Q: What does HSE03 give for ScBr3 (Pm-3m)?
A: The calculated electronic band gap is 2.9 eV.
In the lab, ScBr3 (R-3) shows an optical gap of 3.5 eV (p to d band edge, approximate, optical absorption).

Task: estimate the PBEsol result for φ-In2Ag (I4/mcm) ((001) plane strained biaxially by +1%).
Answer: density of states within about 0.2 eV of the Fermi energy 0.404 states/eV per atom, Drude plasma energy ħω_p averaged over directions 8.076 eV, ħω_p,ab 8.142 eV, bare c-axis plasma frequency ω_p,c 7.941 eV, ρ_0λ averaged over transport directions 9.520 10⁻¹⁶ Ω m² and in-plane ρλ product 9.547 10⁻¹⁶ Ω m²

Task: estimate the TPSS result for KTaO3 (Pm-3m) (-1.2% biaxial strain in the (001) plane).
Answer: calculated lowest direct bandgap 2.962 eV
In the lab, unstrained KTaO3 (Pm-3m) shows a smallest direct gap of 4.35 eV (single crystal, spectroscopic ellipsometry).

Q: What does PBEsol give for w-BN ((11-20) plane strained biaxially by -0.8%)?
A: The bulk modulus B_0 is 406 GPa.
When BN (P63mc) is measured, the bulk modulus is 375 GPa (synchrotron powder diffraction in a diamond anvil cell to 66 GPa).